First-principles data

AuCuTlRbI4 (#5) (uniaxial strain ε = +1% along [100]) was studied in HSE12s (remark: without LO-TO splitting), where its highest phonon wavenumber at q = 0 (without LO–TO splitting) equals 239 cm-1.
Within vdW-DF3-opt1, VInO4 (#88) (remark: without LO-TO splitting) is found to have a highest phonon wavenumber at q = 0 (without LO–TO splitting) of 812 cm-1. In the lab, VInO4 (Cmcm) shows a highest zone-centre phonon of 918 cm⁻¹ (Raman).
Within PET-OMAD-S (machine-learned potential), TaScP2 (#166) (remark: without LO-TO splitting) is found to have a highest phonon wavenumber at q = 0 (without LO–TO splitting) of 379 cm-1.
Li2TiCl6 (R-3) was studied in HSE06+D3 (remark: without LO-TO splitting), where its highest phonon wavenumber at q = 0 (without LO–TO splitting) equals 392 cm-1.
Within r2SCAN, Al2YSc2N5 (#160) (+1.5% equibiaxial strain in (0001)) (remark: without LO-TO splitting) is found to have a highest phonon wavenumber at q = 0 (without LO–TO splitting) of 700 cm-1.
Within SevenNet-l3i5 (machine-learned potential), MoLaN3 (#63) (remark: without LO-TO splitting) is found to have a highest phonon wavenumber at q = 0 (without LO–TO splitting) of 843 cm-1.
Within PET-OMAD-S (machine-learned potential), CaSe3 (#7) (remark: without LO-TO splitting) is found to have a highest phonon wavenumber at q = 0 (without LO–TO splitting) of 248 cm-1.
WNb5 (#12) was studied in r2SCAN (remark: without LO-TO splitting), where its highest phonon wavenumber at q = 0 (without LO–TO splitting) equals 214 cm-1.